DFT results

At the PBEsol level, a sheet of Re3S4Se2 (remark: doubtful) shows a vacuum work function of 4.07 eV.
According to PET-OMAD-S (machine-learned potential), MoVNbSc in Pm, monoclinic (+2.25% uniaxial strain along [100], other dimensions held) has an E(ε) − E(0) of 4.312 meV atom⁻¹ and an applied uniaxial stress (σ > 0 for tension) of 3.671 GPa.
At the PBEsol level, VZrN2 in P-3m1, trigonal shows a ρ of 6.869 g/cm³, a nearest-neighbor distance averaged over all atoms of 2.136 angstrom, a lattice constant a of 2.937 angstrom, a c of 5.508 angstrom and an average of the 6 shortest interatomic distances from the V site of 2.084 angstrom.
According to LAK, 1T-NiTe2 in P-3m1 has an electronic DOS in a window of about ±0.2 eV centered on the Fermi energy of 0.504 states/eV per atom.
At the PET-OMat-S (machine-learned potential) level, PdCoFe2 in Cmmm, orthorhombic (+1% biaxial strain in the (010) plane) shows an E(ε) − E(0) of 0.641 meV atom⁻¹ and a half-trace of the in-plane stress tensor (compression negative) of 0.798 GPa.
According to PBEsol, CoRbF3 in Pm-3m, cubic (remark: doubtful: the average over energy may be far from the value at the Fermi level itself, and can even change the other way) has an electronic DOS in a window of about ±0.4 eV centered on the Fermi energy of 0.770 states/eV per atom.
At the PBE level, Al9Ru2 in P21/c, monoclinic shows a lowest optical phonon frequency at Γ (imaginary shown as negative) of 61.69 cm⁻¹.
At the r²SCAN+D3(BJ)-ATM level, ordered Sc0.875In0.125N in C2/m, monoclinic (-0.5% biaxial strain in the (010) plane) (remark: doubtful) shows a CBM effective mass of 0.31 m_0.
According to PBEsol, RuCu3 in Cmmm has an atomic volume of 12.1 Å3/atom.
According to PET-OMat-S (machine-learned potential), ordered Ge0.8Si0.2 in C2/m, monoclinic has an atomic volume of 23.1 Å3/atom.
According to PBEsol, NiIrSi2 in Pmn21, orthorhombic (+1.5% shear strain between [100] and [001]) has an electronic DOS in a window of about ±0.2 eV centered on the Fermi energy of 0.174 states/eV per atom, an E(ε) − E(0) of 1.097 meV atom⁻¹ and a shear stress of 1.780 GPa.
At the PET-OMat-S (machine-learned potential) level, PtCo2Si6 in Immm shows an E_f of -0.46 eV per atom.
At the MACE-MPA-0 (machine-learned potential) level, SnPb2S4 in Ama2, orthorhombic shows an E_f of -0.45 eV per atom.
According to vdW-DF, AlH3 in Pnnm, orthorhombic (+2% uniaxial strain along [100]) has an atomic volume of 10.3 Å3/atom. Measurements on unstrained AlH3 (Pnnm) find a volume of 9.52 Å³/atom (293 K, diffraction).
According to PBEsol, NbSiC2 in P3m1, trigonal (remark: doubtful) has a c of 10.92 angstrom.
According to rVV10, Re4S3Te5 in P3m1 has an electronic DOS in a window of about ±0.4 eV centered on the Fermi energy of 0.837 states/eV per atom, a modulus of rigidity (Hill average) of 17.38 GPa, a Hill Young's modulus EH of 45.45 GPa, a C11 of 77.03 GPa, a C12 of 12.62 GPa and a C13 of 29.85 GPa.
At the PET-OMat-S (machine-learned potential) level, Ti6CN5 in C2/m, monoclinic (-3% biaxial strain in the (001) plane) shows an atomic volume of 9.3 Å3/atom.
At the GLLB-SC level, ordered Hf0.25Zr0.75S2 in P1, triclinic shows a theoretical Eg of 1.74 eV.
According to rSCAN, GaB2N3 in Imm2, orthorhombic (+1.6% biaxial strain in the (001) plane, other dimensions held) has a theoretical Eg of 3.49 eV.
According to PBEsol, InOF in Fddd, orthorhombic has an atomic volume of 12.6 Å3/atom. As measured, it has a volume of 12.48 Å³/atom (diffraction).
According to PBE+U, Ni2MgF8 in I422, tetragonal has a net magnetic moment μ of 0.18 μB/atom.
According to PET-OMat-S (machine-learned potential), ordered Ge0.5Si0.5O2 in Cmmm, orthorhombic (+2% biaxial strain in the (001) plane, other dimensions held) has a lowest optical phonon frequency at Γ (imaginary shown as negative) of 192.7 cm⁻¹.
According to SevenNet-0 (machine-learned potential), NbTiHf2O8 in P1, triclinic has an atomic volume of 11.1 Å3/atom.
According to PBEsol, Fe5Mn in P-3m1, trigonal (-0.75% biaxial strain in the (0001) plane) has an atomic volume of 10.6 Å3/atom.
According to PBE, NbAsO5 in P4/nmm, tetragonal (-2% uniaxial strain along [110]) has a theoretical Eg of 3.25 eV.
At the PBE+D3 level, ordered Sn0.5Ge0.5Si2N4 in Pm, monoclinic (-2.4% uniaxial strain along [100]) shows a theoretical minimum direct band gap of 2.994 eV.
At the r²SCAN+D3(BJ) level, Na in Im-3m, cubic (at 4 GPa) shows an electronic DOS in a window of about ±0.2 eV centered on the Fermi energy of 0.370 states/eV per atom, an average vF of 11.95 10⁵ m/s, a Drude ħω_p (rms average over x, y and z) of 7.076 eV and a direction-averaged ρλ of 11.40 10⁻¹⁶ Ω m². In experiments on Na (bcc, Im-3m) at ambient pressure, the plasma energy is 5.71 eV (optical).
According to PBE, cubic Ca3PCl3 has an atomic volume of 26.8 Å3/atom. As measured, it has a volume of 26.22 Å³/atom (diffraction).
According to PBEsol, TiGe in F-43m, cubic (remark: doubtful: the cell is unstable against strain in DFT) has a C11 of 54.79 GPa, a C12 of 72.12 GPa and a C44 of -17.06 GPa.
At the r²SCAN level, a sheet of C (-1% uniaxial strain in its plane, at right angles to a shortest lattice vector) shows a vacuum work function of 4.23 eV.
According to MACE-MPA-0 (machine-learned potential), Au3NaO2 in P-3m1, trigonal (remark: without LO-TO splitting) has a top zone-centre optical mode of 497 cm⁻¹.
According to PBE+D3, SnPbP2 in R3m, rhombohedral has an E_f of 0.09 eV per atom.